Computed values

Calculations on KTaO3 (space group Pm-3m) with LDA yield a computed Eg^dir of 2.73 eV. When KTaO3 (Pm-3m) is measured, the smallest direct gap is 4.15 eV (295 K, spectroscopic ellipsometry).
With r²SCAN+rVV10, we obtain for a (210)-oriented Nb3As surface (space group P42/n) (remark: perhaps lowered by a distortion) an E_surf of 2.37 J/m2.
Calculations on the (105) surface of Ba2SrO3 (space group Immm) with r2SCAN yield an E_surf of 0.53 J/m2.
With r²SCAN+rVV10, we obtain for InNb2S4 (space group Imm2) a net spin moment of 0.00 μ_B/atom.
With r2SCAN, we obtain for a (001)-oriented AgIn2AsTe2 surface (space group I-4m2) (remark: on (001), next to Ag and Te) a r2SCAN H2(g) dissociative chemisorption barrier of 1.935 eV, a final-state energy for H2 dissociation onto adjacent sites (r2SCAN) of 1.84 eV and a r2SCAN transition-state energy for H2 dissociation of 1.94 eV.
Calculations on TlMg16Ga7P8N32 (space group Cm) with r²SCANh yield a net spin moment of 0.00 μ_B/atom.
Calculations on a (10-10)-oriented Tb3Au2In3 surface (space group P-62m) with r2SCAN yield a molecular CH4 adsorption energy (DFT, r2SCAN) of -0.10 eV.
With r2SCAN, we obtain for BaZnGaF7 (space group P21/c) an E_f of -3.25 eV atom⁻¹.
Calculations on Ce3AsS3 (space group P213) with r2SCAN yield an E_f of -2.22 eV atom⁻¹.
Calculations on Tl3NbTe4 (space group I-43m) with r²SCANh yield an average volume per atom of 36.8 Å3/atom.
Calculations on Mg8Zr16N23S (space group Pm) (no spin) with r2SCAN yield an E_f of -1.71 eV atom⁻¹.
With r2SCAN, we obtain for the (001) surface of Sc5Cu2 (space group I4/mmm) a vacuum work function of 3.69 eV.
Calculations on Zn32O16TeSe15 (space group I-4) with r²SCANh yield a computed band gap Eg of 1.65 eV.
Calculations on a neutral Sn vacancy in K2Sn2S3 (space group I213) (Sn-rich) with r²SCAN+rVV10 yield an energy of formation of 1.75 eV.
Calculations on K3Hg8In3 (space group Immm) with r²SCAN+rVV10 yield an E_f of -0.22 eV atom⁻¹.
With r2SCAN, we obtain for ScTiSn (space group I4/mmm) an average volume per atom of 21.8 Å3/atom.
With r²SCANh, we obtain for In8Al23BiP32 (space group P-42m) a net spin moment of 0.00 μ_B/atom.
Calculations on V2WCr (space group Fm-3m) with r2SCAN yield a maximum local magnetic moment of 1.61 μ_B, a μ_0M_s of 0.00 T and an abs((N_↑ − N_↓)/(N_↑ + N_↓)) at EF of 0.00 %.
Calculations on a neutral iron-site vacancy in Ca2FeRuB2 (space group P-4m2) with r²SCAN+rVV10 yield a change in total supercell magnetisation on introducing a vacancy of -3.12 μ_B.
Calculations on the (11-20) surface of BaSr2In6O12 (space group P-6) with r2SCAN yield an E_surf of 1.03 J/m2.
With optB86b-vdW, we obtain for a (11-20)-oriented Pd2AuTe6 surface (space group P-31m) an E_surf of 0.53 J/m2.
With r²SCANh, we obtain for Y3Bi8InTa4O28 (space group P2/m) an average volume per atom of 14.3 Å3/atom.
Calculations on InZr2S4 (space group Cm) with r²SCAN+rVV10 yield a weighted surface energy of the Wulff shape of 0.36 J/m2, an area fraction of the dominant facet family in the Wulff shape of 57 %, a flatness of the equilibrium crystal habit of 3.221, a Wulff shape elongation of 1.03, a sphericity of the Wulff shape of 0.73 and a formation energy of a 5 nm nanoparticle of -1.422 eV atom⁻¹.
With HSE06, as a correction to r²SCAN, we obtain for a (001)-oriented Sr2YSbO6 surface (space group P21/c) (remark: from the mean of two faces 1.2 eV apart; about 1.5 eV more on a face of like energy) an EA (HSE06) of 0.09 eV and a HSE06 ionization potential of the most stable surface of 5.94 eV.